Calculated properties

GGA-PBEsol gives a (100) film of SrIn2Bi (about 10 Å thick (on the ordered crystal's own axes), with Ga for the outermost In) a work function of 3.5 eV.

GGA-PBEsol gives a neutral Ge vacancy (site 1 of 2) in Nb5SnGe2 (Fmmm) (32-atom cell) a density of states within about 0.4 eV of the Fermi level of 0.496 states/eV per atom.

PET-OMat-S (machine-learned potential) predicts that Sr2MgP2 (Cmc2_1, no. 36) has a volume of 27 Å³ per atom.

GAM gives neutral Cu_Yb in YbCu2 (P6_3/mmc, no. 194) (supercell of 36 atoms, under ytterbium-rich conditions) (remark: doubtful: it includes the strain energy of another functional's geometry) a formation energy of 0.1 eV.

HSE predicts that BaCa7Pb16 (Pm) has a formation energy of -0.4 eV per atom.

r²SCAN gives PbCdS2 (Cm, no. 8) a lattice constant a of 21.01 Å, a lattice constant b of 4.035 Å, a lattice constant c of 6.999 Å and a β of the conventional cell of 109.5 °.

HSE predicts that Sr5Ca3Si4 (Pm, no. 6) has a computed widest gap near the Fermi level of 0.849 eV and a computed gap between filled and empty levels of 0.849 eV.

GGA-PBEsol predicts that Zr4PdAg (P4/mmm, no. 123) has a formation energy of -0.3 eV per atom.

GGA-PBEsol predicts that a sheet of Hf2TiSe6 has a density of states within about 0.4 eV of the Fermi level of 0.276 states/eV per atom.

r²SCAN predicts that CsTl2NbTe4 (I-42m, no. 121) has a volume of 41 Å³ per atom.

r2SCAN0 gives kesterite copper zinc germanium sulfide (I-4, no. 82) a computed widest gap near the Fermi level of 2.814 eV and a computed gap between filled and empty levels of 2.814 eV. Experimentally, it has a band gap of 2.25 eV (single crystal, spectroscopic ellipsometry at room temperature).

PBEsol+SOC gives Cu substituting for Zn (3-fold site) in MgZn2WO6 (R3) (1 in 8) a net spin moment of the cell of 1.002 μB, a largest spin moment on one atom of 0.589 μB and a largest orbital moment on one atom, in size of 0.326 μB.

mBEEF gives Se substituting for Te (site 2 of 3) in Ba4SrTe5 (R-3m) (1 in 20) a computed widest gap near the Fermi level of 2.319 eV and a computed gap between filled and empty levels of 2.319 eV.

r2SCAN+rVV10 predicts that the (110) surface of rock-salt PbTe (Fm-3m) (11.4 Å film) has an electron affinity of 4.2 eV. When PbTe (cubic, Fm-3m) is measured, the electron affinity is 4.6 eV (298 K).

HSE12 gives MgZnGa4Se6Te2 (C2, no. 5) a mean electron effective mass of 0.19 electron masses.

HSE06+D3 gives a 2D sheet of platinum disulfide (PtS2) (R-3m, no. 166) (2L) a mean distance to the nearest neighbour of 2.369 Å, a height between the outermost atoms of 8.048 Å and a mean spacing of the layers of 5.594 Å.